Simulation summary

* AuCl₃ in No. 14: r2SCAN+D3(BJ) volume 26 Å³ per atom [measured: volume 26.81 Å³/atom (diffraction)]
* Sr3SnS in Pm-3m: MACE-MPA-0 (machine-learned potential) volume 36 Å³ per atom
* ZrGe in Pnma, at 2 GPa: r2SCAN volume 19 Å³ per atom
* GaAlV₆ in No. 115: PBEsol volume 13 Å³ per atom
* D03 GaMn₃, at 6 GPa: SevenNet-l3i5 (machine-learned potential) volume 11 Å³ per atom
* C₁₀H₇F₂NO₃S in No. 2: r2SCAN+D3(BJ) volume 11 Å³ per atom
* CuAsTe₃ in No. 36: r2SCAN volume 28 Å³ per atom
* Co₆Hf₄Mg₃Li in No. 6: vdW-DF2 volume 17 Å³ per atom
* ZrIn₂Se₃ in No. 11, +2.4% biaxial strain in the (010) plane: rev-vdW-DF2 volume 28 Å³ per atom
* Al₃InAs₂P₂ in No. 156, -0.5% uniaxial strain along [11-20]: PET-OMAD-S (machine-learned potential) volume 23 Å³ per atom
* Cu5Zn2Al in I4/mmm: LDA volume 12 Å³ per atom
* AgLa₃N₃ in No. 123: MACE-MPA-0 (machine-learned potential) volume 19 Å³ per atom
* Zn₄HgCd₃Se₈ in No. 160, at 1.5 GPa: PBEsol volume 25 Å³ per atom
* orthorhombic ZrPbO₃, +2% biaxial strain in the (001) plane: r2SCAN volume 15 Å³ per atom [measured: unstrained ZrPbO3 (Pbam): volume 14.27 Å³/atom (100 K, diffraction)]
* Ti₂Sc₃N₄ in No. 166: HSE06 volume 12 Å³ per atom
* LiAu2F4 in Fd-3m: LDA volume 13 Å³ per atom